DFT results

Ti4WAl2C3 (space group R3m), Vac_Ti× (site 4 of 4), 40 atoms per supercell, pure elements as reference by PBEsol → defect formation enthalpy ΔHf 5.48 eV
TiMnO4(001) surface (space group P2/c), 9.7 Å slab by HSE06 (remark: not the ground state) → highest spin moment of any atom 2.692 Bohr magnetons
BaZn2Al5 (space group Immm) by r²SCAN+SOC → D(E) averaged from about 0.4 eV below to about 0.4 eV above EF 0.274 states/eV per atom
LaAuAs (space group P3m1) by PBEsol → mean atomic volume 23.1 Å³/atom
TlFeSe2(100) surface (space group C2/m), 5.1 Å slab by PBEsol (remark: doubtful) → surface formation energy 0.23 J/m²
WTi2S6 (space group P-31m) by PBEsol → unit-cell edge length a 5.946 Å, lattice constant c 5.295 Å, theoretical density 4.833 g cm⁻³, average nearest-neighbor distance 2.373 Å, average distance between Ti and its 6 nearest neighbours 2.401 Å
NiV2Se6 (space group C2/m) by SG4 → D(E) averaged from about 0.2 eV below to about 0.2 eV above EF 0.322 states/eV per atom
Hf4Ta2Al3C3 (space group C2/c), Vac_Al× (site 1 of 2), 24 atoms per supercell, pure elements as reference by HSE06 (remark: doubtful: it includes the strain energy of another functional's geometry) → defect formation enthalpy ΔHf 3.31 eV
MgTaPt2 (space group P4/mmm), (110) surface, 8.1 Å film by HISS+SOC → calculated energy gap 0.00 eV
monoclinic wolframite ScNbO4(010) surface, 11.3 Å slab by PBEsol (remark: doubtful: the cells may differ in a second way, such as a distortion that only some of them made, so their differences needn't come from the stated change) → surface formation energy 0.86 J/m²
Hf3NiO (space group Cmcm) by PBEsol → D(E) averaged from about 0.4 eV below to about 0.4 eV above EF 0.636 states/eV per atom
BaMnS2O8 (space group R-3), Vac_O× (3-fold site), 36-atom simulation cell by r²SCAN → average outward displacement of the defect's nearest neighbors -0.177 Å, maximum atomic displacement in the host lattice 0.342 Å
TaCo3 (space group I4/mmm) by SevenNet-0 (machine-learned potential) → formation enthalpy -0.22 eV atom⁻¹
NiSe (space group R-3m) by r²SCAN → D(E) averaged from about 0.2 eV below to about 0.2 eV above EF 0.724 states/eV per atom, mean carrier speed at the Fermi energy 4.252 10⁵ m/s
HgZn7SeTe7 (space group Pm), neutral Hg-on-Zn antisite (site 2 of 7), 32-atom cell, from the pure elements by PET-OMat-S (machine-learned potential) → defect formation enthalpy ΔHf 0.81 eV
γ-TeO2 (space group P212121), Ga substituting for Te, 1 in 8 by PBEsol → calculated maximum bandgap in the neighbourhood of the Fermi energy 2.161 eV, calculated HOMO-LUMO gap 0.144 eV [expt.: undoped TeO2 (P43212): band gap 3.69 eV (powder, 295 K, diffuse reflectance)]
ordered In0.6Ga0.4P0.4As0.6 (space group Cm) by PBEsol → Hill-averaged shear modulus GH 34.34 GPa, Young's modulus (Voigt–Reuss–Hill average) 87.55 GPa, Poisson's ratio (Hill) 0.275, Vickers hardness (empirical model) 5.186 GPa, polycrystalline longitudinal sound velocity 4.621 km/s
MoNi9Al2 (space group P4/mmm), Mn_Ni (site 4 of 4), with 11.1% manganese by PBEsol+DMFT → maximum PM-phase persistent d-shell moment 1.901 Bohr magnetons, largest equal-time local magnetic moment of any d shell 2.623 Bohr magnetons
LiCaUF8 (space group I-4) by PBEsol+U+D3(BJ)-ATM → highest spin moment of any atom 0.864 Bohr magnetons
MoNi2Al (space group P4/mmm) by r²SCAN → mean atomic volume 12.3 Å³/atom
Cd3HgZn3Te7 (space group Cm), Mn substituting for Zn (site 2 of 3), 1 in 9 by WC → total spin magnetic moment of the cell 4.998 Bohr magnetons, highest spin moment of any atom 4.154 Bohr magnetons
Ba5Pt2In (space group Fmmm) by PBEsol → unit-cell edge length a 11.99 Å, cell parameter along the b axis 12.01 Å, lattice constant c 15.73 Å
Ca2In2S5 (space group P-3m1), two-dimensional crystal, 2 layers thick by HSE06+D3 → conduction-band effective mass 0.21 m₀
Sn4PtS9Se (space group Cm), two-dimensional crystal, 2 layers thick by r²SCAN+D3(BJ) → average nearest-neighbor distance 2.510 Å, height difference Δz between the highest and lowest atoms 8.949 Å, mean interlayer d-spacing 5.910 Å